DFT results

* HgZnGaSb₂ in P2/m, no. 10: DFT (LDA) volume 24.2 Å³/atom
* rock-salt LiCl, -1% (001) biaxial strain: DFT-PBE volume 17.0 Å³/atom; vs observed: unstrained LiCl (Fm-3m): volume 17.00 Å³/atom (diffraction)
* rock-salt CaTe, +1% [001] uniaxial strain: PET-MAD-S 1.6 (machine-learned potential) volume 32.8 Å³/atom; vs observed: unstrained CaTe (Fm-3m): volume 31.93 Å³/atom (diffraction)
* Nb₂W₃ in Fmmm, no. 69, +1.5% (001) biaxial strain: DFT-PBEsol volume 16.5 Å³/atom
* AuNaTe4 in P2/c: DFT-PBEsol volume 30.7 Å³/atom
* ordered Cd₀.₆Hg₀.₄Te in R3m, no. 160, at 1.5 GPa: PET-OMat-S (machine-learned potential) volume 35.2 Å³/atom
* ordered In₀.₅Ga₀.₂₅Al₀.₂₅N in P3m1, no. 156: revPBE volume 13.9 Å³/atom
* Bi-IV in Cmce: PBE+D4 volume 30.9 Å³/atom; vs observed: Bi (R-3m): volume 35.39 Å³/atom (diffraction)
* YTaO₄ in P4̄m2, no. 115, at 7.5 GPa: PET-OMAD-S (machine-learned potential) volume 10.8 Å³/atom; vs observed: YTaO4 (P2/c) at ambient pressure: volume 12.22 Å³/atom (diffraction)
* cubic Mg₂Si: DFT-r2SCAN volume 21.2 Å³/atom; vs observed: volume 21.22 Å³/atom (diffraction)
* HfV₄C₃ in P6₃/mmc, no. 194, +2% [0001] uniaxial strain: DFT-r2SCAN volume 11.3 Å³/atom
* NaAuC₂N₂ in R3̄, no. 148, +1% (0001) biaxial strain: DFT-r2SCAN volume 17.5 Å³/atom
* PbGe₂Si₃N₈ in Pm, no. 6: DFT-PBEsol volume 11.9 Å³/atom
* ordered Ta₀.₅Nb₀.₅N in Pmma, no. 51: DFT-r2SCAN volume 10.6 Å³/atom
* ordered Ga₀.₂₅Al₀.₇₅As in Amm2, no. 38, -2.4% (100) biaxial strain: PET-MAD-S 1.6 (machine-learned potential) volume 22.1 Å³/atom
* Al₃NPSb in P3m1, no. 156: DFT-PBEsol volume 18.9 Å³/atom